First-principles data

[DFT-r2SCAN] ZrSc2Pt3Cd3 [Amm2]: crystallographic density Dx = 10.59 g cm⁻³, mean nearest-neighbour distance = 2.781 angstrom, a-axis lattice constant = 3.535 angstrom, unit cell dimension b = 12.98 angstrom, lattice parameter c = 7.543 angstrom, average distance from the Cd site to its 4 nearest neighbors = 2.735 angstrom
[DFT-r2SCAN] hexagonal SnIn2O [P63/mmc, no. 194]: theoretical band gap = 0.00 eV
[DFT-PBEsol] orthorhombic Pd2NiTi3Ge2Si [Amm2, no. 38]: V/N = 14.4 A^3/atom
[DFT-r2SCAN] tetragonal ZnCu2GeTe4 [I-42m, no. 121], under biaxial strain of +1% in the (110) plane: V/N = 27.5 A^3/atom
[SOGGA11-X] hexagonal Sb2O3 [P63mc, no. 186], under 8 GPa: theoretical band gap = 3.03 eV [experimental value: Sb2O3 (phase not stated) at ambient pressure: band gap = 4.2 eV]
[vdW-DF-C09] orthorhombic Cu4Ni3Ru [Cmm2, no. 35], shear strain of +3.38% between the [010] and [100] directions: total magnetic moment per atom = 0.13 μB per atom
[PET-OMat-S+D3(BJ) (machine-learned potential)] trigonal Sn3HfS8 [P3m1, no. 156]: softest optical mode frequency at q = 0 (negative if unstable) = 13.33 cm⁻¹
[DFT (LDA)] rhombohedral GaIn3Se4 [R3m, no. 160]: electron band mass = 0.08 m_e
[PBEsol+D3(BJ)] triclinic AlAgSTe [P1, no. 1], ordering with P1 symmetry, 58% of pairs unlike (remark: doubtful): directionally averaged hole effective mass (harmonic mean) = 0.493 m_e
[DFT-PBEsol] hexagonal GaMnNbC [P-6m2, no. 187]: V/N = 12.5 A^3/atom
[DFT-PBEsol] cubic SnNiPtMn [F-43m, no. 216], under 4 GPa: total magnetic moment per atom = 1.01 μB per atom
[BEEF-vdW] monoclinic Au5Cr [C2/m, no. 12], under uniaxial strain of +2% in the [001] direction: electronic DOS in a window of about ±0.4 eV centered on the Fermi energy = 0.387 states/eV per atom, highest spin moment of any atom = 3.705 Bohr magnetons
[r2SCAN+rVV10] monoclinic RhRu5 [C2/m, no. 12], under biaxial strain of -2.4% in the (001) plane: electronic DOS in a window of about ±0.4 eV centered on the Fermi energy = 0.813 states/eV per atom
[DFT-HSE06] CsLuO2 [R-3m]: theoretical band gap = 3.78 eV
[DFT-PBEsol] cubic AlAu2Zr [Fm-3m, no. 225]: electronic DOS in a window of about ±0.2 eV centered on the Fermi energy = 0.349 states/eV per atom, G_Hill = 23.93 GPa, polycrystalline Young's modulus (Hill) = 68.25 GPa, elastic stiffness c11 = 168.1 GPa, elastic stiffness c12 = 146.1 GPa, elastic stiffness c44 = 39.98 GPa
[DFT-r2SCAN] orthorhombic ZnSiP2 [Pna21, no. 33], under uniaxial strain of +1.5% in the [100] direction: V/N = 19.1 A^3/atom
[rVV10] tetragonal C6H8FNO2 [P41, no. 76]: V/N = 8.1 A^3/atom [experimental value: volume = 8.45 Å³/atom (150 K, diffraction)]
[DFT-r2SCAN] cubic SnTl2F6 [Fm-3m, no. 225] (remark: doubtful): directionally averaged hole effective mass (harmonic mean) = 1.871 m_e
[DFT-PBEsol] cubic antiperovskite Sr3SiO: K0 = 53 GPa
[DFT-r2SCAN] monoclinic PdPtSi2 [P21/m, no. 11]: V/N = 15.0 A^3/atom
[B3LYP] monoclinic AlGaAs2 [C2/m, no. 12]: theoretical band gap = 1.25 eV
[DFT-r2SCAN] trigonal Co2FeHf3 [P-3m1, no. 164]: electronic DOS in a window of about ±0.4 eV centered on the Fermi energy = 0.434 states/eV per atom, spin polarization near the Fermi level = 56.23 %, highest spin moment of any atom = 1.308 Bohr magnetons
[DFT-PBEsol] tetragonal Pb2AgLiTe2F2 [P-4m2, no. 115]: electron band mass = 0.24 m_e
[SevenNet-0 (machine-learned potential)] monoclinic Pt6Rh2Mn [C2/m, no. 12] (remark: not the ground state): V/N = 15.0 A^3/atom